Computed values

Crystal & Symmetry & Case & Method & Volume [Å^3/atom] & lab value \\
\hline
BaO & P63/mmc & started as wurtzite & PET-MAD-S 1.6 (machine-learned potential) & 24.5 & - \\
double perovskite Cs$_{2}$NaYBr$_{6}$ & - & - & PBEsol & 35.3 & volume 36.12 Å³/atom (diffraction) \\
InAl$_{2}$PAs$_{2}$ & Immm, #71 & - & r2SCAN & 19.0 & - \\
SnSi4C5 & P3m1 & - & r2SCAN & 11.4 & - \\